trigonal CN5Ti6 in P-31m, No. 162 was studied in DFT-LDA, where its atomic volume equals 9 Å³/atom. Within DFT (PBEsol), tetragonal Pb7SnS8 (lead tin sulfide) in P4/mmm, No. 123 is found to have an E_f of -0.5 eV/atom. Within PET-OMat-S (machine-learned potential), LiRuGa2 in Fm-3m is found to have an atomic volume of 14 Å³/atom. When it is measured, the volume is 14.03 Å³/atom (diffraction). Within HSEsol, SbAsBi6 in R3m is found to have an atomic volume of 33 Å³/atom. orthorhombic CHfN2Zr3 in Imm2, No. 44 (in the HfNb3CN2 lattice) was studied in r2SCAN meta-GGA, where its ρ(300 K) equals 46 μΩ-cm. Within r2SCAN meta-GGA, rhombohedral Ga3ScO6 (gallium scandium oxide) in R-3, No. 148 is found to have a CBM effective mass of 0.30 mₑ. monoclinic Sn2S3 (tin sulfide) in C2/m, No. 12 was studied in rVV10, where its DOS near E_F (about ±0.4 eV) equals 0.434 states/eV per atom and its Γ-point frequency of the computational cell's topmost phonon branch equals 268.8 cm⁻¹. Within r2SCAN+SOC, hexagonal VO (vanadium oxide) in P-62m, No. 189 is found to have a net magnetization of 0.5 μ_B/atom. Within BLYP, orthorhombic La3SnN (lanthanum tin nitride) in Imm2, No. 44 (remark: doubtful: it relaxed to a cell whose proportions differ from the given one's by over 8%) is found to have an atomic volume of 31 Å³/atom. Within B1WC, cubic Cs3AuO (cesium gold oxide) in Pm-3m, No. 221 (remark: doubtful) is found to have a theoretical energy gap of 0.9 eV. hexagonal TiRuAl intermetallic in P-62m, No. 189 was studied in DFT (PBEsol), where its E_f equals -0.5 eV/atom. Within DFT-LDA, hexagonal Zn3Al intermetallic in P-6m2, No. 187 is found to have a theoretical energy gap of 0.0 eV. Within HSE06 hybrid DFT, tetragonal Ta6WPt intermetallic in I4/mmm, No. 139 (remark: without LO-TO splitting) is found to have a highest-frequency Γ mode without LO–TO splitting of 197 cm⁻¹. Within DFT (PBEsol), In6AsSb5 in P3m1 is found to have a ρ of 5.661 g/cm3, a mean nearest-neighbor separation of 2.774 Å, a unit cell dimension a of 4.564 Å, a lattice parameter c of 22.32 Å and a mean distance between the indium site and the 4 closest atoms of 2.794 Å. Within r2SCAN meta-GGA, hexagonal Ta4Rh3 intermetallic in P6/mmm, No. 191 is found to have a ρ(300 K) of 38 μΩ-cm. monoclinic Bi2In5PSb2 in C2/m, No. 12 was studied in r2SCAN meta-GGA, where its lowest ω_opt(Γ) (< 0 if imaginary) equals -26.28 cm⁻¹. ZrPd5Ga in P4/mmm was studied in HSE06 hybrid DFT, where its E_f equals -0.9 eV/atom. Within HSE06 hybrid DFT, hexagonal ScPtP (scandium platinum phosphide) in P-6m2, No. 187 is found to have a lowest ω_opt(Γ) (< 0 if imaginary) of 66.29 cm⁻¹. tetragonal RbCo2P2 (rubidium cobalt phosphide) in I4/mmm, No. 139 was studied in DFT (PBEsol), where its DOS near E_F (about ±0.2 eV) equals 0.453 states/eV per atom. orthorhombic Cd2MgSe2Te in Cmc21, No. 36 was studied in PBEsol0, where its theoretical energy gap equals 2.0 eV. Within optB88-vdW, Ti2TaCu3 in P2/m is found to have an atomic volume of 15 Å³/atom. Within rev-vdW-DF2, Sn3Ge2CPb2 in R3m is found to have a DOS near E_F (about ±0.4 eV) of 0.278 states/eV per atom. Ta3W2Co in P4/mmm was studied in r2SCAN meta-GGA, where its ρ equals 16.81 g/cm3, its mean nearest-neighbor separation equals 2.733 Å, its unit cell dimension a equals 3.193 Å, its lattice parameter c equals 9.392 Å and its mean distance between the cobalt site and the 8 closest atoms equals 2.701 Å. Within DFT-LDA, orthorhombic MnFeB2 (manganese iron boride) in Amm2, No. 38 ((001) plane strained biaxially by +3%) is found to have a DOS near E_F (about ±0.2 eV) of 0.653 states/eV per atom, a mean Fermi velocity ⟨v_F⟩ of 2.662 10⁵ m/s, a spin polarization ratio near the Fermi energy of -29.39 % and a highest spin magnetic moment among all atomic sites of 1.799 μB.